{"formula": "IrO6Ru2", "sg": "P-3m1, no. 164", "xc": "rMS-RPBEl", "V/N [Å3/atom]": 10}
{"formula": "AgCuHgSnTe4", "sg": "I-4, no. 82", "case": "(001) biaxial strain, ε = +2.25%", "xc": "BEEF-vdW", "V/N [Å3/atom]": 35}
{"formula": "ordered Hf0.5Ti0.5TaSi4", "sg": "P2, no. 3", "xc": "DFT (r2SCAN)", "V/N [Å3/atom]": 15}
{"formula": "CoFe3NiPt", "sg": "P4mm, no. 99", "xc": "SevenNet-l3i5 (machine-learned potential)", "V/N [Å3/atom]": 12}
{"formula": "Al5Cu2", "sg": "I4/mmm, no. 139", "xc": "EAM (force field)", "V/N [Å3/atom]": 14}
{"formula": "MnNiZn2", "sg": "I4/mmm, no. 139", "case": "under an applied pressure of 3 GPa", "xc": "DFT (PBEsol)", "V/N [Å3/atom]": 12}
{"formula": "Br4C6O6Ru2", "sg": "C2/m, no. 12", "case": "under an applied pressure of 4 GPa", "xc": "HSE06+D3", "V/N [Å3/atom]": 17}
{"formula": "PbSSeSn", "sg": "Pmm2, no. 25", "xc": "r2SCAN+rVV10", "V/N [Å3/atom]": 26}
{"formula": "ordered CuZnS0.5Se1.5", "sg": "Cmmm, no. 65", "xc": "DFT (r2SCAN)", "V/N [Å3/atom]": 17}
{"formula": "Cs2F2I4Pb", "sg": "I4/mmm, no. 139", "xc": "DFT (r2SCAN)", "V/N [Å3/atom]": 42}
{"formula": "NaAuS2", "sg": "Cmcm", "xc": "hybrid DFT (HSE06)", "V/N [Å3/atom]": 26}
{"formula": "palladium silicide (Pd2Si)", "sg": "P-62m, no. 189", "xc": "DFT (r2SCAN)", "V/N [Å3/atom]": 14, "lab value": "volume 13.94 Å³/atom (diffraction)"}
{"formula": "cubic double perovskite O6Pb2ScTa", "case": "under an applied pressure of 6 GPa", "xc": "PET-OMAD-S (machine-learned potential)", "V/N [Å3/atom]": 13}
{"formula": "GeLiZn", "sg": "P6_3/mmc, no. 194", "xc": "DFT (r2SCAN)", "V/N [Å3/atom]": 16, "lab value": "GeLiZn (P-6m2): volume 16.49 Å³/atom (diffraction)"}
{"formula": "Co3Ni", "sg": "Pmmn, no. 59", "xc": "SevenNet-l3i5 (machine-learned potential)", "V/N [Å3/atom]": 11}
{"formula": "β-gallium(II) sulfide", "case": "uniaxial [11-20] strain of -0.75%", "xc": "rev-vdW-DF2", "V/N [Å3/atom]": 22, "lab value": "unstrained GaS (P63/mmc): volume 21.57 Å³/atom (diffraction)"}